Calculated properties

* α-MgSO4, uniaxially strained by -2.25% along [010]: SCAN electron effective mass 0.49 mₑ
* ScBN2 (Amm2): rev-vdW-DF2 calculated band-gap energy 0.0 eV
* CrTaC2 (P4/mmm): DFT (PBE) softest optical mode frequency at q = 0 (negative if unstable) 162.9 cm-1
* CoAl (Cm): rev-vdW-DF2 ΔE_f -0.4 eV/atom; vs lab value: CoAl (CsCl type, Pm-3m): formation enthalpy -26.4 kcal/mol
* V2O5 (Pbam): r²SCAN0 calculated lowest direct bandgap 3.512 eV; vs lab value: V2O5 (Pmmn): smallest direct gap 2.3 eV (powder, diffuse reflectance)
* double perovskite Ba2CoMoO6: r2SCAN meta-GGA V/N 13 A^3/atom; vs lab value: volume 13.22 Å³/atom (diffraction)
* Bi7Sb (R3m), uniaxially strained by -1% along [0001]: DFT (PBE) V/N 36 A^3/atom
* WSi3O8 (Cmmm): r2SCAN meta-GGA V/N 9 A^3/atom
* rutile SnO2 (P42/mnm), under 5 GPa: revPBE+D3(BJ) V/N 12 A^3/atom; vs lab value: SnO2 (P42/mnm) at ambient pressure: volume 11.91 Å³/atom (diffraction)
* CsCl-type SiCo: MACE-MPA-0 (machine-learned potential) (remark: doubtful: the cell is unstable against strain in DFT) longitudinal sound velocity v_l (polycrystalline) 7.093 km s⁻¹, aggregate shear-wave velocity V_S 3.043 km s⁻¹, Debye temperature (elastic) 469.0 K; vs lab value: SiCo (phase not stated): Debye temperature 625 K (from elastic constants, calculated from measured elastic constants)
* FeSn2 (P4/mmm): r2SCAN meta-GGA density of states within about 0.2 eV of the Fermi energy 0.241 states/eV per atom, average Fermi velocity 8.085 10⁵ m/s, near-E_F spin polarization 30.23 %, highest spin magnetic moment among all atomic sites 2.246 μB; vs lab value: FeSn2 (tetragonal, I4/mcm): ordered moment 1.6 μB (for Fe, neutron diffraction)
* MgCdZn2S4 (Cm): DFT (PBEsol) electron effective mass 0.18 mₑ
* Ba2TiPbO6 (Amm2), +4.5% shear strain between [001] and [010]: MACE-MPA-0 (machine-learned potential) E(ε) − E(0) 3.262 meV per atom, τ 1.492 GPa
* TaVN2 (P-6): PET-OMAD-S (machine-learned potential) softest optical mode frequency at q = 0 (negative if unstable) 161.5 cm-1
* SnMgO2 (P4mm): LDA (VWN) calculated band-gap energy 1.5 eV
* ScAlN2 (P-3m1): DFT (PBE) calculated lowest direct bandgap 1.365 eV